YSc2N3 [C2/m] (+1.5% biaxial strain in the (001) plane) was studied in DFT-PBE (remark: doubtful: the gap is so narrow that the bands may be crossed or inverted), where its computed bandgap energy equals 0.03 eV.
Within PW91, BiPTe2 [P3m1] is found to have a computed bandgap energy of 0.00 eV.
Within HSE06@PBE, Ba2CaWO6 [I4/m] is found to have a computed bandgap energy of 4.71 eV. Experimentally, Ba2CaWO6 (I4/m) has an optical gap of 3.6 eV (at room temperature, from the onset of optical absorption).
Au3NbSe4 [P-43m] was studied in DFT-PBEsol, where its computed bandgap energy equals 0.63 eV.
Al4P3 [R-3m] (on the lattice of Sn4P3) was studied in r2SCAN+rVV10, where its computed bandgap energy equals 0.00 eV.
Within PBEsol+D3(BJ), CaBiS2F [P4/nmm] is found to have a computed bandgap energy of 0.78 eV.
Within DFT-PBE, NbW2IrO8 [Cmmm] is found to have a computed bandgap energy of 0.00 eV.
Within DFT-r2SCAN, Sn3Si2 [R3m] is found to have a computed bandgap energy of 0.00 eV.
Cd2NF [P-3m1] was studied in DFT-PBE, where its computed bandgap energy equals 0.00 eV. In the lab, Cd2NF (alloy, Fm-3m) shows an optical gap of 2.48 eV (298 K, UV-vis diffuse reflectance).
Within rVV10, PtPdSi2 [P21/m] is found to have a computed bandgap energy of 0.00 eV.
MgSnO3 [R32] was studied in HSEsol, where its computed bandgap energy equals 3.90 eV. Experimentally, MgSnO3 (phase not stated) has an optical gap of 3.38 eV (film, direct allowed, spray-deposited from 1:1 Mg:Sn solution, annealed at 500 C, Tauc plot).
NiCoPtAl3 [P4mm] was studied in DFT-r2SCAN, where its computed bandgap energy equals 0.00 eV.
Within GFN1-xTB (tight binding), WS2 [P63/mmc] is found to have a computed bandgap energy of 1.85 eV. Experiment gives it a band gap of 1.4 eV (layered van der Waals crystal, 300 K, ionic liquid-gated ambipolar transistor transfer curves).
NbMnPb [P-62m] (on the lattice of NbMnGe) was studied in vdW-DF-cx, where its computed bandgap energy equals 0.00 eV.
Within DFT-HSE06, TiGeO4 [Cmmm] is found to have a computed bandgap energy of 2.76 eV.
Within HSE06+D3(BJ), ordered In0.4Al0.6P0.6As0.4 [R3m] is found to have a computed bandgap energy of 2.08 eV.